DFT results

formula	symmetry	theory	average volume per atom [Å3/atom]	experiment
Mo₃O₁₅Te₂	No. 9	r2SCAN meta-GGA	12.2	-
Hf₂Lu₃N₄	No. 166	r2SCAN meta-GGA	13.9	-
Al₂GeNiO₆	No. 146	r2SCAN+U	9.0	-
Mg₄O₁₀Ti₃	No. 15	HSE06 hybrid DFT	10.9	-
HfTa2Co2CuInSn2	Amm2	r2SCAN meta-GGA	16.8	-
Bi₁₂Cu₁₂EuS₃₆Sr₁₁	No. 6	r2SCANh	22.5	-
Ag₅Ti₂V₁₀W₃	No. 123	r2SCAN meta-GGA	15.1	-
Li₁₅MnNO₇	No. 6	r2SCAN meta-GGA	8.2	-
BaBiO₃	No. 6	r2SCAN meta-GGA	16.6	BaBiO3 (C2/m): volume = 16.35 Å³/atom (diffraction)
IrPt₄	No. 166	r2SCAN meta-GGA	15.1	-
ClNbS₅W₂	No. 6	HSE06+D3	17.2	-
stumpflite (PtSb)	-	r2SCAN meta-GGA	20.9	volume = 20.10 Å³/atom (diffraction)